Crystal & Space group & Case & observed & Method & Remark & Result \\
\hline
tantalum oxide Ta$_2$O$_5$ & C2/m, monoclinic & under uniaxial strain of +1.6% in the [001] direction & unstrained Ta2O5 (Amm2): band gap = 4.0 eV (powder, diffuse reflectance) & GW (G0W0@HSE06) & - & computed direct gap E$_g$,dir 5.795 eV \\
SnO2 & I-42d & - & SnO2 (P42/mnm): band gap = 3.59 eV & rev-vdW-DF2 & - & computed direct gap E$_g$,dir 2.320 eV \\
C2H8FN4O4P & Cc & -1.5% uniaxial strain along [001], other dimensions held & - & r²SCAN+D3(BJ) & - & computed direct gap E$_g$,dir 5.580 eV \\
anosovite-type Ta$_3$N$_5$ & - & +6.75% shear, axes [001] and [010] & - & PBE0 & - & computed direct gap E$_g$,dir 3.064 eV \\
S & Cmcm & at 4.5 GPa & - & DFT (r2SCAN) & - & computed direct gap E$_g$,dir 1.183 eV \\
K$_2$LaSbTe$_3$S & Pm, monoclinic & - & - & hybrid DFT (HSE06) & - & computed direct gap E$_g$,dir 2.186 eV; directional harmonic mean hole mass ⟨1/m$_h$*⟩⁻¹ 0.942 mₑ \\
C$_3$H$_5$I$_5$NNb & Pna2$_1$, orthorhombic & - & - & r²SCAN+rVV10 & - & computed direct gap E$_g$,dir 1.157 eV \\
RbHg2GaTe4 & I222 & on the lattice of RbHg2InTe4 & - & DFT (PBEsol) & - & computed direct gap E$_g$,dir 1.044 eV \\
Hf$_2$GeSiO$_8$ & P-4m2, tetragonal & (001) in-plane biaxial strain of +0.5% & - & HSE06@PBE & - & computed direct gap E$_g$,dir 4.901 eV \\
C$_6$H$_4$IN$_3$ & Fdd2, orthorhombic & - & - & r²SCAN+D3(BJ) & - & computed direct gap E$_g$,dir 3.151 eV \\
monoclinic LaTaO$_4$ & P2$_1$/c, monoclinic & - & - & M06-SX & - & computed direct gap E$_g$,dir 5.699 eV \\
Cd2TeSO8 & P-4m2 & at 0.5 GPa & - & DD-PBE0 & doubtful: the cell may not be fully relaxed & computed direct gap E$_g$,dir 6.742 eV \\
Ge$_2$Bi$_2$S$_5$ & - & sheet, lattice parameters set to Ge$_2$Bi$_2$Se$_5$ values & - & HSE12s & - & computed direct gap E$_g$,dir 1.196 eV \\
Mg2HgSe2Te & Cmc21 & - & - & PBE0 & - & computed direct gap E$_g$,dir 2.839 eV \\
HfP$_2$O$_6$F$_2$ & P-3m1, trigonal & - & - & vdW-DF-C09 & - & computed direct gap E$_g$,dir 4.676 eV \\
WMoO4 & Amm2 & - & - & hybrid DFT (HSE06) & - & computed direct gap E$_g$,dir 2.139 eV \\
Li5NBr2 & Immm & - & - & WC & - & computed direct gap E$_g$,dir 2.338 eV \\
C$_{10}$H$_8$N$_2$S$_2$ & P2$_1$/c, monoclinic & P = 1 GPa & - & GW (G0W0@r²SCAN) & - & computed direct gap E$_g$,dir 4.934 eV \\
beta-MgMoO4 & C2/m & - & optical gap = 4.97 eV (the energy at which the edge's Urbach tails converge, from 100 to 500 K, by optical absorption, on a single crystal) & PBEsol0 & - & computed direct gap E$_g$,dir 6.127 eV \\
C$_8$H$_4$As$_2$ & P2$_1$/c, monoclinic & - & - & DFT-LDA & - & computed direct gap E$_g$,dir 1.089 eV \\
Si$_2$CN$_4$ & Aea2, orthorhombic & under uniaxial strain of -0.5% in the [010] direction & - & r²SCAN+rVV10 & - & computed direct gap E$_g$,dir 4.950 eV \\
C$_2$H$_2$N$_6$O$_4$ & P2$_1$/c, monoclinic & P = 6 GPa & - & DD-RSH-CAM & - & computed direct gap E$_g$,dir 6.530 eV \\
orthorhombic SiS$_2$ & - & (010) in-plane biaxial strain of -4.5% & - & PBEsol+D3 & doubtful: it relaxed to a cell whose proportions differ from the given one's by over 8% & computed direct gap E$_g$,dir 2.784 eV \\
CuNiSbS$_3$ & P2$_1$2$_1$2$_1$, orthorhombic & - & - & B3PW91 & - & computed direct gap E$_g$,dir 1.752 eV \\
CuNbO3 & C2/m & - & smallest direct gap = 2.09 eV (powder, diffuse reflectance) & TASK & - & computed direct gap E$_g$,dir 1.508 eV \\
AcLaTl$_2$Te$_3$Se & C2/m, monoclinic & +1% (001) biaxial strain, out-of-plane dimension fixed & - & DFT (PBEsol) & - & computed direct gap E$_g$,dir 1.345 eV \\
sodium lithium lead chloride NaLiPb$_2$Cl$_6$ & R3, rhombohedral & lattice parameters set to NaLiSn$_2$Cl$_6$ values & - & DD-RSH-CAM & - & computed direct gap E$_g$,dir 6.063 eV \\
C$_6$HCl$_2$N$_3$O$_6$ & C2, monoclinic & P = 1.5 GPa & - & DFT (r2SCAN) & - & computed direct gap E$_g$,dir 2.936 eV \\
orthorhombic AgCNS & Pnnm, orthorhombic & - & - & DD-r²SCANH & - & computed direct gap E$_g$,dir 4.515 eV; median optical transition energy 8.768 eV \\
calcium lead titanium oxide CaPbTi$_2$O$_6$ & Amm2, orthorhombic & - & - & DFT-LDA & - & computed direct gap E$_g$,dir 2.560 eV \\
HfGeSn$_2$Se$_8$ & P-1, triclinic & lattice parameters set to HfZrSn$_2$Se$_8$ values & - & HSE06+D3(BJ) & doubtful & computed direct gap E$_g$,dir 0.288 eV \\
Nb$_9$AsO$_{25}$ & P4/n, tetragonal & under uniaxial strain of +3% in the [110] direction & - & HSEsol & - & computed direct gap E$_g$,dir 3.779 eV \\